With MACE-MPA-0+D3(BJ) (machine-learned potential), we obtain for Ga2Al2PSb3 (Pm) (+0.75% biaxial strain in the (001) plane) an average volume per atom of 26.7 A^3/atom. With DFT (PBE), we obtain for rhombohedral In2Ga2Sb3P (R3m) (biaxially strained by +1% in the (0001) plane) an average volume per atom of 31.4 A^3/atom. When NbO2 (I41/a) is measured, the volume is 11.69 Å³/atom (diffraction). Calculations on rutile NbO2 (P42/mnm) with DFT (PBE) yield an average volume per atom of 12.0 A^3/atom. Experiment gives unstrained PtGa2 (Fm-3m) a volume of 17.21 Å³/atom (diffraction). With vdW-DF-cx, we obtain for CaF2-type PtGa2 (biaxially strained by +0.8% in the (001) plane) an average volume per atom of 17.9 A^3/atom. As measured, AgAlTe2 (I-42d) has a volume of 29.31 Å³/atom (diffraction). With DFT (PBE), we obtain for tetragonal AgAlTe2 (I-42d) an average volume per atom of 31.4 A^3/atom. With PET-MAD-S 1.6 (machine-learned potential), we obtain for tetragonal Sr2TiNbO6 (P4/mmm) an average volume per atom of 12.6 A^3/atom. With rVV10, we obtain for trigonal Ge5C7 (P3m1) (1 GPa) an average volume per atom of 11.8 A^3/atom. When Li2AuSn (F-43m) is measured, the volume is 16.68 Å³/atom (diffraction). With PET-MAD-S 1.6 (machine-learned potential), we obtain for cubic Li2AuSn (F-43m) an average volume per atom of 17.0 A^3/atom. With PET-OMat-S (machine-learned potential), we obtain for trigonal HfZr3N4 (P-3m1) (ordering with P-3m1 symmetry, 12% of pairs unlike) an average volume per atom of 12.0 A^3/atom. Calculations on orthorhombic WTiO4 (Imm2) with DFT (PBEsol) yield an average volume per atom of 16.0 A^3/atom. With MACE-MPA-0 (machine-learned potential), we obtain for hexagonal ZrVN2 (P-6m2) an average volume per atom of 10.4 A^3/atom. Calculations on tetragonal Ta2NbCo9 (P4/mmm) (uniaxially strained by +1.5% along [110]) with SevenNet-0 (machine-learned potential) yield an average volume per atom of 12.1 A^3/atom.